r²SCAN+U run on SrMgVF6 (space group P-31c) finished: nearest neighbours (Mg–F) = 1.99 Å, nearest neighbours (V–F) = 2.08 Å, nearest neighbours (Sr–F) = 2.44 Å
HSE06 run on C8H8CaO8 (space group P-1) finished: computed band gap = 3.2 eV
r²SCAN shifted to the HSE06 gap run on orthorhombic BaGe2 finished: computed onset above band gap = 0.17 eV, onset of direct absorption at 10 per μm = 1.50 eV, direct absorption at 589 nm = 26 per μm, efficiency of an ideal solar cell 0.5 μm thick by direct absorption = 27.0 %
HSE06 run on WBr3Cl (space group P-1) finished: computed least direct gap = 1.02 eV
r²SCAN+rVV10 run on Sn5PTe4 (space group Imm2) finished: interband ε2 (3 eV) = 18, interband ε2 (5 eV) = 4.3
HSE06 run on BiCu2F8 (space group I422) finished: computed band gap = 0.0 eV
r²SCAN run on Sr2PtZn4Ga3 (space group P-4m2) finished: unscreened plasma energy of free electrons = 5.02 eV, least unscreened plasma energy over polarisations = 3.43 eV, lowest plasmon = 12.10 eV, plasmonic quality −ε1/ε2 at 633 nm = 0.31, sunlight absorbed by an opaque piece = 33 %, daylight through a 10 nm film = 24 %
r²SCAN+rVV10 run on Tl2Cr2TiSe6 (space group C2/m) finished: mean electron mass = 1.70 electron masses
r²SCAN+rVV10 run on 1T-NbTe2 (space group P-3m1) finished: elastic constant (C11) = 106 GPa, elastic constant (C12) = 19.8 GPa, elastic constant (C13) = 15.4 GPa, elastic constant (C33) = 36.0 GPa, elastic constant (C44) = 16.7 GPa, elastic constant (C14) = -7.1 GPa
r²SCAN run on Ni2RhSb (space group C2/m) finished: mean Bader charge (Ni) = 0.00 e, mean Bader charge (Rh) = -0.44 e, mean Bader charge (Sb) = 0.44 e
r²SCAN+rVV10 shifted to the HSE06 gap run on Ca3SbTe (space group Cmce) finished: refractive index at long wavelengths = 3.14, electronic permittivity = 9.87, refractive index at 589 nm = 3.05, birefringence at long wavelengths = 0.097, birefringence at 589 nm = 0.385, onset of direct absorption at 1 per μm = 0.90 eV
r²SCAN+rVV10 run on Y5Sb4S (space group I4/m) finished: bulk modulus = 70 GPa
r²SCAN run on BP (space group R-3m) finished: bulk modulus = 167 GPa [measured: BP (zinc blende, F-43m): bulk modulus = 173 GPa (elastic measurements)]
r²SCAN run on Ca3Ir4Si4 (space group Immm) finished: states at Fermi level with spin-orbit coupling = 0.36 per eV per atom, cohesive energy with spin-orbit coupling = 5.46 eV/atom
r²SCAN run on Tl2Ba3UO9 (space group P-3m1) finished: hole mass (in the ab plane) = 0.98 m_e, hole mass (along c) = 1.3 m_e
r²SCAN run on LaFeRuP2 (space group I-4m2) finished: largest spin moment within a sphere = 0.93 μB